Computed values

According to EAM (force field), PbPt6Ta in Cmmm (ordered P4/mmm structure) has a cell volume per atom of 17.6 Å³ per atom.
At the CHGNet 0.3.0 (machine-learned potential) level, CuPtCo5 in I4mm (sheared by +2.25% between the [110] and [001] axes) shows an energy difference ΔE with respect to the unstrained lattice of 1.697 meV per atom and a shear component of the stress tensor of 2.028 GPa.
At the DFT-PBEsol level, RuPt4Zn in P4/mmm shows a lowest optical phonon frequency at Γ (imaginary shown as negative) of 63.85 1/cm.
According to DFT-r2SCAN, Pb3CdSe4 in I4/mmm (I4mm order) has a cell volume per atom of 27.9 Å³ per atom.
According to DFT-HSE06, Fe2Pt3Co7 in C2/m has a computed bandgap energy of 0.00 eV.
According to DFT-PBEsol, Au3V in Pm-3m (spin-parallel state) has a cell volume per atom of 16.6 Å³ per atom.
According to DFT-PBEsol, Sc2Se2Te in Immm (biaxial ε_∥ = +0.5%, (001) plane) has a cell volume per atom of 26.0 Å³ per atom.
According to DFT-PBEsol, InScY2N4 in Pmmm has a hole conductivity effective mass (directional harmonic mean) of 0.417 m_0.
At the DFT-r2SCAN level, AlGa3InSb5 in Cm shows a cell volume per atom of 30.2 Å³ per atom.
At the DFT-HSE06 level, MgCd5Se6 in C222 shows a conduction-band effective mass of 0.13 m_0.
At the optB88-vdW level, InPd3Mg4 in P4/mmm (+2.4% [001] uniaxial strain, lateral dimensions fixed) shows a N(E) within ~0.2 eV of E_F of 0.320 states/eV per atom.
At the DFT-r2SCAN level, ZrLa4N5 in I4/m shows a N(E) within ~0.2 eV of E_F of 0.196 states/eV per atom, an arithmetic mean of the Voigt and Reuss shear moduli of 76.73 GPa, an isotropic Young's modulus in the Voigt–Reuss–Hill (VRH) scheme of 194.9 GPa, an elastic stiffness c11 of 245.1 GPa, an elastic stiffness c12 of 95.81 GPa and an elastic stiffness c13 of 91.06 GPa.
According to r²SCAN+D3(BJ)-ATM+SOC, GaAlBSb3 in Cc (P1 order with 71% unlike pairs) (remark: doubtful: it includes the strain energy of another functional's geometry) has a ΔH_f of 0.04 eV atom⁻¹.
According to DFT-r2SCAN, TiSi2O6 in C2 (uniaxial strain ε = +1.2% along [010]) has a unit-cell parameter a of 9.310 Å, a lattice constant b of 4.969 Å, a cell length c of 5.641 Å, a density ρ of 2.546 g/cm3, a mean distance to the closest neighbouring atom of 1.641 Å and a smallest first-neighbour distance of oxygen of 1.618 Å.
At the DFT-PBEsol level, Be2Hg2ZnTe5 in I-4m2 (remark: without LO-TO splitting) shows a highest phonon wavenumber at q = 0 (without LO–TO splitting) of 451 1/cm.
According to rSCAN, AlTi2N in P6_3/mmc (uniaxial strain ε = -0.8% along [0001]) has a N(E) within ~0.2 eV of E_F of 0.448 states/eV per atom.
According to r²SCAN+SOC, AuAgRh2Ba4N2 in P4/mmm (ordered P4/mmm structure with 100% unlike-atom pairs) has a computed bandgap energy of 0.00 eV.
At the DFT (LDA) level, MnTe2 in P-3m1 shows a net magnetic moment μ of 1.01 Bohr magnetons per atom.
According to TASK, RhBaO6Cl in P312 has a computed minimum vertical band gap of 1.485 eV.
According to DFT-PBEsol, Al2Li2SeS3 in Fmm2 (ordered P1 structure with 67% unlike-atom pairs) (remark: doubtful: it relaxed to a cell whose proportions differ from the given one's by over 8%) has a cell volume per atom of 20.3 Å³ per atom.
At the vdW-DF-cx level, Ga2Hf6Si in P4/mmm shows a N(E) within ~0.2 eV of E_F of 1.003 states/eV per atom.
According to GW (G0W0@r²SCAN), Nb2MgO6 in P-31m (using the MgV2O6 cell parameters) has a computed bandgap energy of 4.81 eV. In experiments on unstrained Nb2MgO6 (Pbcn), the optical gap is 4.2 eV (single crystal, 15 K, optical absorption edge).
According to SCAN0, ReSTe in F-43m (+3% [110] uniaxial strain, lateral dimensions fixed) has a computed bandgap energy of 1.01 eV.
According to DFT-r2SCAN, Sn6Cu3Ag2Pd in P3m1 has a density ρ of 8.334 g/cm3, a mean distance to the closest neighbouring atom of 2.661 Å, a unit-cell parameter a of 4.188 Å, a cell length c of 16.07 Å and a mean Pd-site bond distance (CN = 8) of 2.737 Å.
At the DFT-r2SCAN level, AuCoTi4 in P4/mmm shows a cell volume per atom of 15.7 Å³ per atom.
At the DFT-PBEsol level, ZrCu2S3 in Cc shows a hole conductivity effective mass (directional harmonic mean) of 0.690 m_0.
At the DFT-r2SCAN level, WTa3Si2C6 in P3m1 shows a ΔH_f of 0.04 eV atom⁻¹.
According to DFT-PBEsol, InNi2U in Fm-3m (biaxial ε_∥ = +1.2%, (001) plane) (remark: without LO-TO splitting) has a highest phonon wavenumber at q = 0 (without LO–TO splitting) of 163 1/cm.
At the DFT-PBEsol level, TiV2Cr in Immm shows a cell volume per atom of 13.2 Å³ per atom.
According to DFT-PBEsol, AlGaInAs3 in I4mm has a N(E) within ~0.2 eV of E_F of 0.341 states/eV per atom.
At the DFT-r2SCAN level, ReO3-type TiF3 shows a N(E) within ~0.2 eV of E_F of 0.573 states/eV per atom, a mean Fermi velocity ⟨v_F⟩ of 2.501 10⁵ m/s, a spin polarization ratio near the Fermi energy of 100 %, an arithmetic mean of the Voigt and Reuss shear moduli of 39.19 GPa, an isotropic Young's modulus in the Voigt–Reuss–Hill (VRH) scheme of 105.4 GPa and an elastic stiffness c11 of 279.1 GPa.
According to HSE06+D3, C8H6S2 in P2_1/c (uniaxial strain ε = +1.5% along [001]) has a longest H–neighbour distance in the first coordination sphere of 1.082 Å and a mean strain normal to the load axis of -0.640 %.